KCa2La2Fe2TiSbO12 (space group P21) | r²SCAN | net magnetic moment μ 0.00 μB/atom
Bi₂Na₃O₆ (space group P2/c) | r²SCANh | theoretical minimum direct band gap 1.44 eV | calculated density 6.11 g cm⁻³ | energy above the convex hull of competing phases 40 meV per atom
InGa15N16 (space group I-43m) | HSE06 | E_f -0.50 eV atom⁻¹
AsLiMg (space group F4̄3m) | r²SCAN | volume 19.5 A^3/atom
F₈Ga₃ (space group Immm) | r²SCAN | E_f -2.77 eV atom⁻¹
Au₂N₃Ta₄ (space group P6₃/mmc) | GGA-PBEsol | E_f -0.84 eV atom⁻¹
C₂Hg₂Zr₃(0001) slab (space group R3̄m) | r²SCAN (remark: on (0001), next to Hg) | E_ads(dissociated H₂O, adjacent fragments, r2SCAN) 0.32 eV
Nb₃O₇(001) slab (space group C2/m), slab: large | learned potential, on a structure that it relaxed and DFT didn't | MLIP adsorption energy of H (MLIP-relaxed structure, no DFT relaxation) 0.40 eV
NaBeAsO4 (space group I-4) | HSE06 | theoretical energy band gap 6.48 eV
trihafnium tetranitride (space group C2/m) | r²SCAN | theoretical energy band gap 1.29 eV [measured: Hf3N4 (I-43d): band gap 2.05 eV (soft X-ray absorption and emission spectroscopy)]
ordered Hf₀.₅Zr₀.₅CoSi₄Sb₂ (space group I422) | r²SCAN | net magnetic moment μ 0.00 μB/atom
Nd₈Ni₈Sb₈Sr₃Te₃ (space group Imm2) | HSE06 (remark: 4f levels left out) | theoretical energy band gap 0.42 eV
Mn₃O₁₀TeZn (space group P4₂nm) | r²SCAN+U | theoretical minimum direct band gap 1.00 eV
N₇Tl₂Zr₈(0001) slab (space group P3̄m1) | r²SCAN+rVV10 | E_vac − EF 4.26 eV
C₂Mn₂V (space group Cmcm) | r²SCAN | maximum magnetic moment on an individual atom 2.67 Bohr magnetons | saturation magnetisation μ_0M_s 0.00 T | magnitude of the spin polarization at the Fermi level 0.00 % | energy change from FM to the most stable non-FM ordering -10.8 meV per magnetic atom
BiLiTe₂ (space group R3̄m) | r²SCAN+rVV10 | shear modulus of elasticity 21 GPa | Young's modulus 52 GPa